Task: estimate the r2SCAN+D3(BJ) result for GeIn2O6Zn (P-3m1) (remark: without LO-TO splitting).
Answer: highest Γ-point phonon frequency 697 1/cm

Task: estimate the r2SCAN meta-GGA result for N4Sc4Zr (I4/m).
Answer: mean density of states in a window of roughly ±0.2 eV centred on E_F 0.316 states/eV per atom

Q: What does PET-OMat-S (machine-learned potential) give for Hf2NbSn (P4/mmm)?
A: The incompressibility is 120 GPa.

Q: What does HSEsol give for LiZrSe2 (P-3m1) (+1.5% uniaxial strain along [0001])?
A: The minimum optical phonon frequency ω_min at the Γ point (imaginary modes negative) is 147.8 1/cm.

Experiment gives BiClS (Pnma) a band gap of 1.89 eV (experimental value quoted from Springer Materials).
Task: estimate the vdW-DF-cx result for BiClS (P6_3mc).
Answer: theoretical band gap 1.53 eV

Task: estimate the DFT (PBEsol) result for MgSe4Sn3 (Cmmm).
Answer: minimum optical phonon frequency ω_min at the Γ point (imaginary modes negative) 44.80 1/cm

Q: What does DFT (PBEsol) give for Ba2O6PdTi (Fm-3m)?
A: The average volume per atom is 12.6 Å^3/atom.

Task: estimate the rigid-ion Morse (force field) result for MgGe2O5 (Cmcm).
Answer: incompressibility 182 GPa

Task: estimate the mBEEF result for InIrOsTi (F-43m).
Answer: mean density of states in a window of roughly ±0.2 eV centred on E_F 0.222 states/eV per atom and mean Fermi speed 1.754 10⁵ m/s

Task: estimate the HSE06 hybrid DFT result for AlIn6N7 (R3m).
Answer: theoretical minimum direct band gap 0.801 eV

Q: What does AM05 give for LiZrIrSn (F-43m)?
A: The incompressibility is 152 GPa.

Q: What does GFN1-xTB (tight binding) give for Ge8PbSn3 (P3m1)?
A: The average volume per atom is 27.5 Å^3/atom.